DFT (PBEsol) predicts that FeCoB2 in #11 (+2.4% (010) biaxial strain, out-of-plane dimension fixed) has a net spin moment of 0.0 μ_B/atom. DFT (r2SCAN) predicts that Ba6Y2Co4O15 in #5 has a net spin moment of 0.0 μ_B/atom. DFT (PBE) predicts that HgMnSe2 in #160 has a net spin moment of 1.2 μ_B/atom. DFT (PBEsol) gives Cu2Sb-type manganese aluminum germanide in #129 a net spin moment of 0.6 μ_B/atom. Experimentally, it has a saturation moment per atom of 0.567 μB (Cu2Sb type, spontaneous moment). MS2 gives HfMn6Sn6 in #191 (collinear AFM, moments changing sign from one (0001) plane to the next) a net spin moment of 0.0 μ_B/atom. DFT (PBEsol) gives ScTiBiAlO6 in R3 (+0.8% biaxial strain in the (0001) plane) a net spin moment of 0.1 μ_B/atom. DFT (r2SCAN) gives Mn4CrB3O10 in #8 a net spin moment of 0.2 μ_B/atom. DFT (PBEsol) predicts that Suzuki-type Na6MnCl8 (uniaxial strain ε = -1.5% along [110]) has a net spin moment of 0.3 μ_B/atom. DFT (PBE) predicts that CrVO3 in #161 (shear strain of +1.5% between the [1-100] and [11-20] directions) has a net spin moment of 0.2 μ_B/atom. RPBE gives cubic perovskite strontium cobaltite ((001) plane strained biaxially by +0.5%) a net spin moment of 0.5 μ_B/atom. In the lab, SrCoO3 (Pm-3m) shows a net moment of 0.5 μB/atom (on a bulk sample). TPSS gives MgCuW2O8 in #3 a net spin moment of 0.1 μ_B/atom. DFT (LDA) gives Mn2Te3 in #167 ((0001) plane strained biaxially by +1.6%) a net spin moment of 0.0 μ_B/atom.